delta-GaSe, 2D slab, 1L nanosheet by DFT-LDA (remark: doubtful: it includes the strain energy of another functional's geometry) → formation energy -0.50 eV/atom
ordered Mg<sub>0.5</sub>Zn<sub>0.5</sub>O (P3m1, no. 156), neutral V<sub>Zn</sub>, biaxially strained by +2% in the (0001) plane, cell of 36 atoms by GGA-PBEsol → cell spin magnetic moment 2 μ_B, max. atomic spin moment m<sub>s</sub> 0.230 μ_B
IrLaSi<sub>3</sub> (I4mm, no. 107) by DFT-LDA → density of electronic states g(E) within roughly 0.4 eV on either side of the Fermi level 0.328 states/eV per atom
MnZrO3 (R3c) by GGA-PBEsol (remark: not the ground state) → electron effective mass m* 2.13 m_0
rutile TiO<sub>2</sub> (0 0 1), slab thickness = 5.9 Å by GGA-PBE → VBM depth below vacuum 6.88 eV; vs experimental value: ionisation energy 7.36 eV (single crystal, (001) face, photoelectron spectroscopy)
ordered Hf<sub>0.5</sub>Ti<sub>0.5</sub>O<sub>2</sub> (Pc, no. 7), neutral H<sub>i</sub>, 24 atoms per supercell by GGA-PBEsol → calculated widest band gap in the vicinity of the Fermi level 2.765 eV, calculated energy separation between the highest filled and lowest empty states 0.168 eV; vs experimental value: Hf0.5Ti0.5O2 (orthorhombic, Pbcn): optical gap 3.42 eV (nanostructure, nanocrystalline sputtered film, allowed indirect transition, optical transmission)
BaNaCuO2 (C2/c) by GGA-PBE → arithmetic mean of the Voigt and Reuss shear moduli 12.16 GPa, Hill-averaged Young's modulus 33.44 GPa, maximum zone-centre vibrational frequency of the computational cell 579.5 cm-1, Poisson's ratio ν<sub>H</sub> in the Hill approximation 0.375, speed of sound (longitudinal, polycrystalline) 3.600 km/s, aggregate shear-wave velocity V<sub>S</sub> 1.609 km/s
zincblende ZnS (1 1 0) (F-43m, no. 216), slab thickness = 3.8 Å by GGA-PBE → VBM depth below vacuum 6.05 eV; vs experimental value: ionisation energy 7.5 eV ((110) face, photoemission)
orthorhombic BaGeO<sub>3</sub> (0 0 1), slab thickness = 19.3 Å by SevenNet-0 (machine-learned potential) → surface energy γ 0.39 J m⁻²
inverse spinel In<sub>2</sub>CdO<sub>4</sub> (Imma, no. 74), neutral O<sub>i</sub>, 28 atoms per supercell by GGA-PBEsol → calculated energy separation between the highest filled and lowest empty states 0.000 eV
GaLaSb<sub>2</sub> (1 1 0) (C222<sub>1</sub>, no. 20), slab thickness = 12.8 Å by GGA-PBEsol → WF 4.38 eV
ScSbSeTe<sub>2</sub> (R3m, no. 160), Bi<sub>Te</sub> (next to 3 Sc), on 1 of 14 sublattice sites by PBE+D3(BJ) → lattice parameter a 4.041 Å, c 29.24 Å, average nearest-neighbor distance at the 3-coordinate dopant site 3.008 Å, volume change per atom -0.597 %
NbTa<sub>2</sub>Ge<sub>6</sub> (0 0 1) (C222, no. 21), slab thickness = 13.6 Å by r2SCAN+SOC → WF 4.46 eV
NbSe<sub>2</sub>, neutral V<sub>Nb</sub> in a sheet, 36 atoms per supercell by GGA-PBE → WF 5.54 eV
InAlMgS<sub>4</sub> (Imma, no. 74) by DFT-LDA → electron effective mass m* 0.36 m_0
ordered Al<sub>0.5</sub>In<sub>0.5</sub>B<sub>3</sub>N<sub>2</sub>P<sub>2</sub> (Pm, no. 6) by PBE+D3(BJ) → average volume per atom 12.9 Å³/atom